Simulation summary

1. Fe3Sn (space group No. 71): LDA electronic DOS in a window of about ±0.4 eV centered on the Fermi energy 0.982 states/eV per atom, degree of spin polarisation around EF -26.39 %, largest atomic spin magnetic moment 2.522 μ_B [measured: Fe3Sn (P63/mmc): ordered moment 2.27 μB (single crystal, for Fe, 2 K, SQUID saturation magnetisation per Fe)]
2. Ba2LiNS (space group No. 123): r²SCAN (remark: doubtful: two programs disagree under PBEsol) formation energy -1.23 eV/atom
3. ordered Mg0.75Zn0.25Se0.25Te0.75 (space group No. 8), -0.75% biaxial strain in the (100) plane: PET-OMAD-S (machine-learned potential) (remark: without LO-TO splitting) highest phonon wavenumber at q = 0 (without LO–TO splitting) 288 cm⁻¹
4. SSeW (space group No. 187), +3.6% shear strain between [1-100] and [0001]: r²SCAN+D3(BJ) (remark: without LO-TO splitting) highest phonon wavenumber at q = 0 (without LO–TO splitting) 431 cm⁻¹ [measured: SSeW (Janus 2H-type monolayer, P3m1): highest zone-centre phonon 423 cm⁻¹ (monolayer, 10 K, Raman)]